rhombohedral Y2CoAgBi2 in R3m, no. 160
functional: PET-OMat-S (machine-learned potential)
bulk modulus: 71 GPa

rhombohedral InGaS3 in R32, no. 155
functional: DFT (PBEsol)
electron effective mass m*: 0.07 m_0

rhombohedral ScIn3O6 in R3, no. 146, substitutional calcium on the scandium site (CaSc), sublattice concentration 1/4
functional: DFT (r2SCAN)
total magnetic moment per cell: 0.999 μB
highest spin magnetic moment among all atomic sites: 0.078 μB

orthorhombic Si3Ge2Sn(010) in Imm2, no. 44, 8.1 Å thick hydrogen-passivated film
functional: DFT (PBE)
remark: doubtful: it includes the strain energy of another functional's geometry
surface energy γ relative to the bulk crystal and gas-phase H2: 0.206 J/m2

InGa5As2P4 in P1
functional: PBE+D3
electron effective mass m*: 0.11 m_0

trigonal LiBaP in P31m, no. 157, substitutional germanium on the phosphorus site (GeP) (next to 3 Ba and 6 Li), sublattice concentration 1/9
functional: r2SCAN+rVV10
total magnetic moment per cell: 0.926 μB
highest spin magnetic moment among all atomic sites: 0.247 μB

hydrophilite (calcium dichloride), (001) face, 4.1 Å thick film
functional: DFT (r2SCAN)
ionization energy: 8.3 eV

rhombohedral germanium monoselenide(11-20), 21.5 Å thick film
functional: HSE06@PBE
ionization energy: 4.8 eV
experiment: GeSe (orthorhombic (GeS-type, Pnma)): ionisation energy 5.47 eV (photoemission)

epsilon-FeSi in P213, (001) surface, 13.3 Å film
functional: MACE-MPA-0 (machine-learned potential)
surface energy σ: 2.1 J/m2

triclinic Al2AsSb in P1, no. 1, neutral aluminum vacancy (VAl) (site 1 of 6), 24 atoms per supercell
functional: DFT (PBE)
avg. 1NN radial relaxation around the defect (+ outward, − inward): -0.174 Å
maximum host-atom displacement Δr_max: 0.309 Å

hexagonal MoSeTe in P-6m2, no. 187, substitutional arsenic on the selenium site (AsSe), with 12.5% arsenic
functional: rev-vdW-DF2
theoretical largest E_g near the Fermi energy: 0.337 eV
theoretical E_LUMO − E_HOMO: 0.000 eV

hexagonal WVO4 in P-6m2, no. 187, substitutional fluorine on the oxygen site (F_O) (next to 3 V), sublattice concentration 1/16
functional: DFT (LDA)
near-Fermi-level density of states (DOS, window half-width ≈ 0.4 eV): 0.286 states/eV per atom
spin polarisation in the vicinity of the Fermi level: -7.71 %
total magnetic moment per cell: 0.460 μB
highest spin magnetic moment among all atomic sites: 0.103 μB

monoclinic Ga3P2As(010) in Cm, no. 8, 5.8 Å thick film
functional: DFT (PBEsol)
mean NN distance: 2.357 Å
film thickness (nucleus to nucleus): 4.486 Å
smallest interatomic separation: 2.321 Å

tetragonal YSc2InN4 in I4/mmm, no. 139, substitutional oxygen on the nitrogen site (ON) (next to 1 In, 4 Sc and 1 Y), sublattice concentration 1/16
functional: DFT (PBEsol)
cell length a: 4.635 Å
cell length c: 9.215 Å
average nearest-neighbor distance at the 6-coordinate dopant site: 2.357 Å
change in cell volume per atom: -0.237 %

InPbI3 in Cmcm
functional: PET-OMAD-S (machine-learned potential)
elastic-constant Debye temperature T_D: 96.57 K

orthorhombic InGaN2(010) in Pmc2_1, no. 26, 17.5 Å thick film
functional: DFT (PBEsol)
ionization energy: 5.2 eV

vanadium aluminium carbide MAX phase(10-10) in P6_3/mmc, no. 194, 12.5 Å thick film
functional: DFT (PBEsol)
theoretical band gap E_g: 0.0 eV
experiment: bulk V2AlC (MAX phase, P63/mmc): band gap 0 eV (a metal, no gap)

InGaAlP3 in Cm, (010) surface, 6.0 Å film
functional: revPBE+D3(BJ)
theoretical smallest direct gap: 0.939 eV

Hf3TiO8 in I-42m
functional: DFT (PBEsol)
highest Γ-point phonon frequency of the simulation cell: 737.6 1/cm

orthorhombic Lu3Pt2NiBi3 in Imm2, no. 44
functional: DFT (PBEsol)
E_f: -0.9 eV per atom

monoclinic Ba2LaTaO6(010) in C2/m, no. 12, 12.3 Å thick film
functional: DFT (PBE)
ionization energy: 4.9 eV

monoclinic Ca4Hf3ZrS12 in Pm, no. 6
functional: DFT (PBEsol)
cell volume per atom: 21 Å3/atom

monoclinic SnGe4STe4 in Cm, no. 8, neutral antisite germanium on the tellurium sublattice (GeTe) (site 1 of 4), 30-atom supercell, referenced to the pure elements
functional: DFT (PBEsol)
remark: doubtful: it includes the strain energy of another functional's geometry
energy of formation: 1.8 eV

RuGe in Pm-3m
functional: hybrid DFT (HSE06)
theoretical band gap E_g: 0.0 eV
experiment: RuGe (B20 cubic, P213): band gap 0.15 eV (ceramic, electrical resistivity)

trigonal AlBNP(11-20) in P3m1, no. 156, 7.9 Å thick film
functional: DFT (r2SCAN)
ionization energy: 5.3 eV

B20 cobalt monosilicide(001), 4.4 Å thick film
functional: DFT (PBE)
mean NN distance: 2.293 Å
film thickness (nucleus to nucleus): 2.851 Å
smallest interatomic separation: 2.280 Å

orthorhombic BaSrTiMnO6 in Pmmm, no. 47
functional: DFT (PBEsol)
E_f: -2.8 eV per atom

orthorhombic AlInGaPSb2 in C222_1, no. 20
functional: PBE0@PBE
theoretical smallest direct gap: 1.405 eV

orthorhombic In2GaAs2Sb(100) in Imm2, no. 44, 4.3 Å thick film
functional: vdW-DF2
ionization energy: 5.1 eV

WC-type niobium mononitride(11-20), 8.8 Å thick film
functional: rev-vdW-DF2
workfunction: 4.4 eV
experiment: NbN (phase not stated): work function 3.92 eV

monoclinic TaNO(110) in C2/m, no. 12, 3.7 Å thick film
functional: DFT (PBEsol)
conduction band minimum below the vacuum level: 4.1 eV

copper, slab cut parallel to the (111) plane, roughly 8 Å in thickness, outermost Cu sites occupied by Co
functional: DFT (PBE)
near-Fermi-level density of states (DOS, window half-width ≈ 0.2 eV): 1.051 states/eV per atom
spin polarisation in the vicinity of the Fermi level: -67.76 %
highest spin magnetic moment among all atomic sites: 1.683 μB